DFT results

HSE06+D3(BJ) gives monoclinic TaMo₃Se₆Te₂ (#8) (-1% strain applied along the [100] axis) a computed band gap of 0.00 eV.

WC gives orthorhombic osmium tetraphosphide (OsP₄) (#20) a computed band gap of 0.63 eV. When OsP4 (r, CdP4 type, P21/c) is measured, the band gap is 0.4 eV (powder, 300 to 500 K, thermal gap, twice the resistivity activation energy, resistivity vs temperature).

AM05 predicts that rhombohedral magnesium metagermanate (MgGeO₃) (#146) (ordered R3 structure with 88% unlike-atom pairs) has a computed band gap of 2.95 eV. As measured, MgGeO3 (Pbca) has an optical gap of 5.68 eV (polycrystal, 295 K, diffuse reflectance).

HSE06 predicts that trigonal CsHgScF₆ (#149) (lattice parameters set to CsHgGaF₆ values) has a computed band gap of 5.48 eV.